First-principles data

Compound	Symmetry	System	experiment	Theory	Net moment [μB per atom]
UPTe	I4/mmm	-	saturation moment per atom 0.4567 μB (5 K, spontaneous moment from easy-axis magnetisation)	GGA-PBEsol	0.5
CrPd₄	-	(001)-oriented film, about 8 Å thick, with V for the outermost Cr	-	HSE	0.6
La2FeCoO6	R-3	(11-20) surface, 8.2 Å film	-	r²SCAN	0.6
tetragonal BaVNiP₂	I4̄m2	(100) slab, 3.9 Å film	-	GGA-PBEsol	0.2
PdFeOTe	P4/nmm	(101) surface, 7.0 Å film	-	GGA-PBEsol	0.8
tetragonal Re₄FeSi₃	I4/mcm	-	-	r2SCAN+SOC	0.3
orthorhombic RuCoRh	Pmm2	-	-	optPBE-vdW	0.4
hexagonal Hf₂Mn₃Ga	P6₃/mmc	(101̄0) slab, 12.7 Å film	-	GGA-PBEsol	0.2
monoclinic Al₂V₂O₇	C2/c	(001) slab, 14.5 Å film	-	HISS	0.2
monoclinic RhNi₃Pt	Cm	-	-	GGA-PBEsol	0.6
monoclinic FeBi₂F₈	C2/m	(010) slab, 7.3 Å film	-	GGA-PBEsol	0.4
TaCo3	P63/mmc	(0001) surface, 10.3 Å film	-	GGA-PBEsol	0.6
tetragonal PtPd₃Ni₄	I4/mmm	-	-	GGA-PBEsol	0.5
cubic K₂NaUCl₆	Fm3̄m	-	-	HSE	0.3
cubic Co₂FeSi	Pm3̄m	-	Co2FeSi (Fm-3m): saturation moment per atom 1.468 μB	LDA	1.2
rhombohedral MgVN₂	R3̄m	(112̄0) slab, 7.2 Å film	-	r²SCAN	0.1